At the DFT (PBEsol) level, Ti$_3$MoGa$_2$ [P2/m] shows a cell volume per atom of 15.2 Å³ per atom.
When unstrained VNi2 (Immm) is measured, the volume is 11.57 Å³/atom (diffraction). According to DFT (r2SCAN), Pt2Mo-type VNi$_2$ ((001) in-plane biaxial strain of -0.8%) has a cell volume per atom of 11.0 Å³ per atom.
At the DFT (r2SCAN) level, KCuCdS$_2$ [Cmme] shows a cell volume per atom of 24.5 Å³ per atom.
At the DFT (r2SCAN) level, ordered Rb$_{0.5}$Na$_{0.5}$TlBr$_{0.5}$Cl$_{1.5}$ [Pm] shows a cell volume per atom of 32.9 Å³ per atom.
At the vdW-DF2 level, Cu2HgIn2Se3S2 [Cm] shows a cell volume per atom of 27.3 Å³ per atom.
According to PET-OMat-S (machine-learned potential), HfTiSi [Ima2] has a cell volume per atom of 17.3 Å³ per atom.
According to r²SCAN+D3(BJ), phosphorus(III) iodide [P$\bar{1}$] has a cell volume per atom of 43.8 Å³ per atom.
According to HSE12s, Pd$_2$Ga$_3$ [P$\bar{3}$m1] has a cell volume per atom of 16.2 Å³ per atom.
According to r²SCAN-L, CsAlS$_2$ [C2/c] has a cell volume per atom of 30.6 Å³ per atom.
According to DFT (PBEsol), BaO [P63mc] has a cell volume per atom of 23.6 Å³ per atom.
According to DFT (PBEsol), CaAg$_2$TiS$_4$ [I$\bar{4}$] has a cell volume per atom of 23.6 Å³ per atom.
According to MACE-MPA-0 (machine-learned potential), TiNb$_2$CN$_2$ [I4/mmm] has a cell volume per atom of 10.7 Å³ per atom.
At the PET-MAD-S 1.6 (machine-learned potential) level, Th$_2$NAsO [P3m1] ((0001) in-plane biaxial strain of +0.5%) shows a cell volume per atom of 19.9 Å³ per atom.
According to EAM (force field), Mg$_2$CuAgAl$_2$ [C2/m] has a cell volume per atom of 17.8 Å³ per atom.
At the PET-OMat-S (machine-learned potential) level, ordered Hf$_{0.25}$Zr$_{0.75}$TaN [I4mm] shows a cell volume per atom of 14.5 Å³ per atom.
As measured, Zr3Au (Pm-3n) has a volume of 20.64 Å³/atom (diffraction). At the hybrid DFT (HSE06) level, A15 Zr3Au [Pm-3n] shows a cell volume per atom of 20.9 Å³ per atom.